Q: What does r2SCAN give for tetragonal CuNiSi4 [#123]?
A: The mean atomic volume is 13.9 Å³ per atom.

Q: What does r2SCAN give for rhombohedral Ba3Lu2O9Tm2 [#146]?
A: The mean atomic volume is 16.2 Å³ per atom.

Q: What does r2SCAN give for cubic InTi3 [#223]?
A: The signed spin polarisation of the current (majority +, minority −) is 0.00 %, the minimum plasma frequency over all directions is 1.98 eV, the maximum directional plasma frequency ω_p,max is 1.98 eV, the ρλ product is 21.4 10⁻¹⁶ Ω m², the ρλ along the best axis is 21.4 10⁻¹⁶ Ω m² and the worst-axis ρλ product is 21.4 10⁻¹⁶ Ω m².

Q: What does r2SCAN give for cubic double perovskite Ba2NbO6Y?
A: The mean atomic volume is 15.1 Å³ per atom.
Experiment gives it a volume of 14.99 Å³/atom (diffraction).

Q: What does r2SCAN give for rhombohedral BLiO2 [#167]?
A: The E_form is -2.45 eV per atom.
Measurements on BLiO2 (P21/c) find a formation enthalpy of -1032.2 kJ/mol (298.15 K).

Task: estimate the DD-RSH-CAM with spin-orbit coupling result for GaBO3 [Cmcm].
Answer: computed bandgap energy 7.33 eV

Task: estimate the r²SCAN+U result for monoclinic O10TaV3 [#7].
Answer: mean atomic volume 10.7 Å³ per atom

Q: What does r²SCAN with the gap of HSE06, with independent particles give for rhombohedral Ca3N4OZn4 [#166]?
A: The film k at 193 nm is 1.22 and the real part of the film's complex refractive index at 193 nm is 2.32.

Task: estimate the G0W0 with spin-orbit coupling result for MgZn2BeTe4 [I-4].
Answer: computed bandgap energy 2.97 eV

Task: estimate the r²SCAN+U result for triclinic Cs4FeO6Ru [#2].
Answer: magnetic moment 0.00 Bohr magnetons per atom

Task: estimate the DD-r²SCANH result for rhombohedral F6LiV [#148].
Answer: difference between the lowest direct and fundamental band gaps (E_dir − E_g) in DD-r2SCANH 0.00 eV

Q: What does Eliashberg theory (on r²SCAN's linear response, with PBEsol's spin-orbit correction) give for Hf2Nb9Tc [Pmm2] (spin-orbit: if heavy)?
A: The clean-limit coherence length is 13 nm, the r2SCAN Fermi-surface spread of the superconducting gap Δ_k, including any spin-orbit correction is 31 % and the product λ⟨ω²⟩ of EPC constant and mean square phonon frequency in r2SCAN, with any SOC correction is 329 meV².